Simulation summary

Q: What does DFT-HSE06 give for Mn6Sn2CN (C2/m) (remark: doubtful: it relaxed to a cell whose proportions differ from the given one's by over 8%)?
A: The volume is 16.2 Å³ per atom.

Task: estimate the rev-vdW-DF2 result for S (C2221).
Answer: volume 24.1 Å³ per atom
When S (Fddd) is measured, the volume is 25.78 Å³/atom (diffraction).

Task: estimate the MACE-MPA-0 (machine-learned potential) result for Pt4CuAg (I-4m2).
Answer: volume 16.9 Å³ per atom

Q: What does MACE-MPA-0+D3(BJ) (machine-learned potential) give for Ag3ScAl2O6 (C2/m)?
A: The volume is 12.1 Å³ per atom.

Task: estimate the DFT-r2SCAN result for Ca2PtLi (Cm).
Answer: volume 27.6 Å³ per atom

Q: What does DFT-r2SCAN give for SrYSe2F (P4/nmm)?
A: The volume is 24.3 Å³ per atom.

Task: estimate the rev-vdW-DF2 result for Ge2TeSSe2 (P21).
Answer: volume 28.1 Å³ per atom

Q: What does DFT-HSE06 give for Mg2Al3InTe8 (Pm)?
A: The volume is 33.5 Å³ per atom.

Q: What does DFT-r2SCAN give for YZnRhGe2 (I-4m2)?
A: The volume is 17.5 Å³ per atom.

Q: What does DFT-r2SCAN give for SrLaAgSTe2 (Cmcm)?
A: The volume is 29.9 Å³ per atom.

Task: estimate the DFT (LDA) result for Mn4Co8ZnIn3 (Pm-3m).
Answer: volume 11.9 Å³ per atom

Q: What does r²SCAN+D3(BJ) give for MgCdCuZn3O6 (P3)?
A: The volume is 12.3 Å³ per atom.

Q: What does DFT-PBEsol give for CdZn2Se3 (Cc)?
A: The volume is 24.1 Å³ per atom.

Q: What does rVV10 give for Mn2CoS3O3 (Cm)?
A: The volume is 13.8 Å³ per atom.

Q: What does DFT-PBEsol give for InAl3GaP3As2 (Cm)?
A: The volume is 22.3 Å³ per atom.

Task: estimate the r²SCAN+D3(BJ) result for Sc4CNS2 (P2/m).
Answer: volume 14.5 Å³ per atom

Q: What does HISS give for Sc2Ag3 (I4/mmm)?
A: The volume is 19.5 Å³ per atom.

Q: What does DFT-HSE06 give for BaCaAl4O8 (Pm)?
A: The volume is 11.3 Å³ per atom.

Task: estimate the DFT-PBEsol result for Zr5BN4 (I4/m).
Answer: volume 12.3 Å³ per atom

Task: estimate the PET-OMat-S (machine-learned potential) result for Ir8Ag5Rh (Amm2).
Answer: volume 15.6 Å³ per atom

Task: estimate the DFT-r2SCAN result for AgCu2Al (P4mm).
Answer: volume 13.7 Å³ per atom

Q: What does revTPSS give for AgCuGa2Se4 (Amm2)?
A: The volume is 23.4 Å³ per atom.

Q: What does DFT-HSE06 give for Pb2SnS2Se (P-3m1)?
A: The volume is 26.8 Å³ per atom.

Q: What does r²SCAN+SOC give for RhAsS (Pmn21)?
A: The volume is 16.8 Å³ per atom.